Calculated properties

Task: estimate the HSE06 hybrid DFT result for a (101) slab of La5Ga4Al (P4/mmm) (t_film = 3.6 Å) (remark: doubtful).
Answer: density of states within about 0.2 eV of the Fermi level 1.058 states/eV per atom

Q: What does mBEEF give for Re substituting for Ni in Ba3NiO4 (R-3c) (1 in 4)?
A: The net spin moment of the cell is 7 μB and the largest spin moment on one atom is 1.394 μB.

Q: What does HSE06 hybrid DFT give for Ni3Sb (Pm-3m)?
A: The density of states within about 0.2 eV of the Fermi level is 0.550 states/eV per atom.

Q: What does HSE06+D3 give for a sheet of Ga2SnI6 (R3) (1 layer)?
A: The mean distance to the nearest neighbour is 2.636 Å, the height between the outermost atoms is 4.268 Å and the lattice constant a is 7.497 Å.

Task: estimate the PBEsol+DMFT result for monostrontium ruthenate (P63/mmc).
Answer: computed band gap 0.0 eV
As measured, SrRuO3 (Pnma) has a band gap of 0 eV (a metal, no gap).

Task: estimate the r2SCAN+rVV10 result for Li substituting for Sn in SnSb2Te4 (R-3m) (1 in 4).
Answer: substitution energy -1.2 eV

Task: estimate the rev-vdW-DF2 result for a (100) slab of YbNi2Ge2 (I4/mmm) (t_film = 8.0 Å) (remark: 4f levels left out).
Answer: computed band gap 0.0 eV
When bulk YbNi2Ge2 (I4/mmm) is measured, the band gap is 0 eV (a metal, no gap).

Task: estimate the DFT (PBEsol) result for a (100) slab of Ti5In2Bi (I4/mmm) (t_film = 4.2 Å).
Answer: work function 4.1 eV

Q: What does DFT (PBEsol) give for the Ag_Ru defect in RuCoCu2 (P4/mmm) (1/9 substitution) (remark: doubtful)?
A: The net spin moment of the cell is 18.09 μB.

Task: estimate the DFT (PBEsol) result for Sr2Cu (I4/mcm).
Answer: lowest optical phonon at the zone centre (negative if imaginary) -46.01 cm⁻¹

Task: estimate the MACE-MPA-0 (machine-learned potential) result for DyWB4 (Pbam).
Answer: energy of formation -0.6 eV/atom

Q: What does r2SCAN meta-GGA give for CsCdAs (P4/nmm)?
A: The bulk modulus is 22 GPa.

Task: estimate the DFT (PBEsol) result for HfNb6MoN8 (Pmm2).
Answer: density of states within about 0.4 eV of the Fermi level 0.277 states/eV per atom

Task: estimate the r2SCAN meta-GGA result for the W_Nb defect in ZrTaNb2 (P4/mmm) (doped with 12.5% tungsten).
Answer: lattice constant a 3.333 Å, lattice constant c 6.859 Å, mean distance from the doped site to its 14 nearest neighbours 3.091 Å and change in volume per atom -1.019 %

Task: estimate the r2SCAN+D3(BJ) result for the Sb_S defect (site 1 of 3) in Pt3TeS3Se2 (P3m1) (1/12 substitution).
Answer: lattice constant a 3.712 Å, lattice constant c 15.33 Å, mean distance from the doped site to its 3 nearest neighbours 2.642 Å and change in volume per atom 1.220 %

Task: estimate the N12 result for the (100) surface of AgCuAl2Te4 (I-42m) (9.1 Å film).
Answer: computed band gap 0.7 eV